Simulation summary

| crystal | symmetry | case | method | remark | result | experimental value |
|---|---|---|---|---|---|---|
| CsCl-type RuTi | - | - | GGA-PBE | - | average volume per atom 14.6 Å³ per atom | volume = 14.42 Å³/atom (diffraction) |
| CrNSiW | #25 | - | GGA-PBE | - | E_f -0.14 eV per atom | - |
| SiSn | #44 | +2.4% isotropic strain within the (001) plane | MACE-MPA-0+D3(BJ) (machine-learned potential) | - | average volume per atom 27.0 Å³ per atom | - |
| CoN₂ | #164 | at the lattice parameters of CoO₂ | vdW-DF-cx | - | density of electronic states g(E) within roughly 0.2 eV on either side of the Fermi level 1.036 states/eV per atom; average Fermi velocity 2.856 10⁵ m/s | - |
| Ti | Fm-3m | +1.6% uniaxial strain along [110], other dimensions held | spline MEAM (force field) | - | strain energy Es 2.216 meV per atom; applied uniaxial stress (σ > 0 for tension) 2.428 GPa | - |
| GaN | #194 | - | r2SCAN meta-GGA | without LO-TO splitting | highest phonon wavenumber at q = 0 (without LO–TO splitting) 628 cm-1 | GaN (F-43m): highest zone-centre phonon = 552 cm⁻¹ |
| BGaNP | #187 | +2.4% isotropic strain within the (0001) plane | RPBE+D3 | - | strain energy Es 28.80 meV per atom; mean in-plane stress (negative in compression) 11.89 GPa | - |
| MoSe₂ | - | sheet, biaxially strained in plane by -2% | r2SCAN meta-GGA | without LO-TO splitting | highest phonon wavenumber at q = 0 (without LO–TO splitting) 360 cm-1 | - |
| stannite-type CdCu₂Se₄Sn | - | -2.4% isotropic strain within the (001) plane | GGA-PBEsol | - | lattice strain Δd/d0 of the (001) planes 3.224 % | - |
| BaO₆SnTi₂ | #123 | - | PBEsol+U | doubtful | harmonic average of the effective mass of holes over crystal directions 0.840 m0 | - |
| AlInP₂ | #160 | uniaxial strain ∥ [112̄0]: -1.2% | r2SCAN+rVV10 | - | average volume per atom 22.7 Å³ per atom | - |
| HgSiBi2 | P3m1 | at 1.5 GPa | GGA-PBEsol | - | density of electronic states g(E) within roughly 0.2 eV on either side of the Fermi level 0.512 states/eV per atom; average Fermi velocity 4.795 10⁵ m/s | - |
| SnPb5C4Ge2 | P3m1 | at 0.5 GPa | MACE-MPA-0 (machine-learned potential) | - | average volume per atom 21.8 Å³ per atom | - |
| Ni2CoPd | P-6m2 | - | EAM (force field) | - | average volume per atom 12.1 Å³ per atom | - |
| S₂Se₂SnTi | #156 | - | PET-OMat-S+D3(BJ) (machine-learned potential) | - | bulk modulus 37 GPa | - |
| CaSnS2 | R-3m | - | SevenNet-0 (machine-learned potential) | - | G_Hill 24.72 GPa; Young's modulus E in the Hill approximation 63.98 GPa; second-order elastic constant C11 84.94 GPa; second-order elastic constant C12 33.49 GPa; second-order elastic constant C13 38.60 GPa; second-order elastic constant C33 74.89 GPa | - |
| BrCl₃Na₄ | #221 | +3% isotropic strain within the (001) plane | revPBE+D3(BJ) | - | average volume per atom 24.1 Å³ per atom | - |
| TiAsCl | P3m1 | +2% biaxial strain in the (0001) plane | HSE06 hybrid DFT | - | theoretical lowest direct bandgap 1.772 eV | - |
| Bi₂NbO₈Ta | #6 | uniaxial strain ∥ [100]: -1.5% | revPBE | - | theoretical lowest direct bandgap 2.520 eV | - |
| HfN₂Zr | #164 | - | SevenNet-0 (machine-learned potential) | - | E_f -1.72 eV per atom | - |
| N₂TaZr | #123 | - | GGA-PBEsol | - | density of electronic states g(E) within roughly 0.2 eV on either side of the Fermi level 0.398 states/eV per atom | - |
| L12 Pt₃Zn | - | at the lattice parameters of NiPt₃ | GGA-PBEsol | - | density of electronic states g(E) within roughly 0.4 eV on either side of the Fermi level 0.762 states/eV per atom | - |
| TaCr2MoCN3 | P3m1 | - | GGA-PBE | - | average volume per atom 9.4 Å³ per atom | - |
| CdHgSTe | #156 | uniaxial strain ∥ [112̄0]: +0.75% | Stillinger-Weber (force field) | - | minimum optical phonon frequency ω_min at the Γ point (imaginary modes negative) 59.91 cm-1 | - |